Calculated properties

We ran PBE on CdEuGeSe₄ [Ama2, #40] and found that its E_form is -0.88 eV per atom.
We ran HSE06+D3 on Co₃Lu [R3̄m, #166] and found that its E_form is -0.13 eV per atom.
We ran PBE on PbBiO2Cl [Cmcm] and found that its E_form is -1.27 eV per atom.
We ran AM05 on CsCeCdSe3 [Cmcm] and found that its E_form is -1.28 eV per atom.
When Bi₂SrO₆ [P3̄1m, #162] is calculated with revPBE+D3, the E_form is -1.36 eV per atom.
We ran BLYP on Cu₃SbSe₄ [I4̄2m, #121] and found that its E_form is -0.22 eV per atom. Experimentally, it has a formation enthalpy of -178.6 kJ/mol, or -0.2314 eV/atom (powder, 298 K, EMF).
When L10 iron platinum is calculated with r²SCAN+rVV10, the E_form is -0.33 eV per atom. In the lab, it shows a formation enthalpy of -45.9 kJ/mol, or -0.238 eV per atom (give or take 0.02).
When monoclinic Ni₃Ta is calculated with rev-vdW-DF2, the E_form is -0.38 eV per atom.
When tricobalt tetrasulfide [Fd3̄m, #227] is calculated with BLYP, the E_form is -0.41 eV per atom. Experiment gives Co3S4 (Fd-3m) a formation enthalpy of -360 kJ/mol, or -0.53 eV/atom (298 K, thermochemical tables).
When SnF4 [I4/mmm] is calculated with LDA, the E_form is -2.57 eV per atom. Measurements on it find a formation enthalpy of -1171 kJ/mol.
When half-Heusler CoHfSb is calculated with r²SCAN, the E_form is -0.70 eV per atom.
When monoclinic lithium metaborate is calculated with rVV10, the E_form is -2.52 eV per atom. Measurements on it find a formation enthalpy of -1032.2 kJ/mol, or -2.6745 eV/atom (298.15 K).
We ran revTPSS on rock-salt calcium sulfide and found that its E_form is -2.28 eV per atom. In experiments on CaS (Fm-3m), the formation enthalpy is -473.2 kJ/mol (298 K).
We ran RPBE on 3R-CuLaO₂ and found that its E_form is -2.22 eV per atom.
We ran PBE on dicalcium nitride [R3̄m, #166] and found that its E_form is -0.75 eV per atom.
We ran BLYP on barium zinc pyrophosphate [P1̄, #2] and found that its E_form is -2.42 eV per atom.
We ran AM05 on lutetium nitride [Fm3̄m, #225] and found that its E_form is -1.80 eV per atom. When LuN (Fm-3m) is measured, the formation enthalpy is -1.76 eV/atom (rock salt).
When Ta₂K₃AsS₁₁ [Cc, #9] is calculated with r²SCAN, corrected for spin-orbit coupling, the E_form is -0.98 eV per atom.
We ran vdW-DF-cx on ZnYCsSe₃ [Cmcm, #63] and found that its E_form is -1.46 eV per atom.
When γ-copper(I) bromide [F4̄3m, #216] is calculated with rVV10, the E_form is -0.23 eV per atom. When it is measured, the formation enthalpy is -25 kcal/mol (298 K).
When Zn2MoO4(TeO3) [P21] is calculated with PBE, the E_form is -1.55 eV per atom.
We ran B3LYP on rock-salt lanthanum monosulfide [Fm3̄m, #225] and found that its E_form is -2.35 eV per atom. In experiments on LaS (Fm-3m), the formation enthalpy is -455 kJ/mol (298 K, thermochemical tables).
We ran rev-vdW-DF2 on Ba2HgS5 [Pnma] and found that its E_form is -1.25 eV per atom.
When 2H-WSe2 [P63/mmc] is calculated with SCAN, the E_form is -0.53 eV per atom. Experiment gives WSe2 (P63/mmc) a formation enthalpy of -190.2 kJ/mol (298.15 K, third-law evaluation of vapour pressures at 1173-1423 K, uncertainty 10 kJ/mol, Knudsen effusion).
We ran revPBE on YAuGe [P63mc] and found that its E_form is -0.83 eV per atom.
We ran r²SCAN, corrected for spin-orbit coupling on Heusler SnCuRh₂ [Fm3̄m, #225] and found that its E_form is -0.36 eV per atom.
When Tl2Ba2CaCu2O8 [I4/mmm] is calculated with HSE06, corrected for spin-orbit coupling, the E_form is -1.52 eV per atom.
We ran HSE06+D3 on rock-salt NaCl [Fm-3m] and found that its E_form is -2.10 eV per atom. Experiment gives it a formation enthalpy of -411 kJ/mol (298 K, bomb calorimetry).
We ran r²SCANh on gallium fluoride [R3̄c, #167] and found that its E_form is -2.95 eV per atom. Experimentally, GaF3 (R-3c) has a formation enthalpy of -1163 kJ/mol (298 K).
We ran PBEsol on cubic lutetium dihydride and found that its E_form is -0.75 eV per atom. When LuH2 (Fm-3m) is measured, the formation enthalpy is -49.5 kcal/mol (from dissociation pressures).
We ran BLYP on CaMg2 [P63/mmc] and found that its E_form is -0.14 eV per atom. When CaMg2 (P63/mmc) is measured, the formation enthalpy is -40.2 kJ/mol (Laves phase, 298 K, Sn solution calorimetry).
When wurtzite MgTe [P63mc] is calculated with PBE, the E_form is -0.88 eV per atom. As measured, MgTe (P63mc) has a formation enthalpy of -208 kJ/mol (wurtzite (B4), 298 K).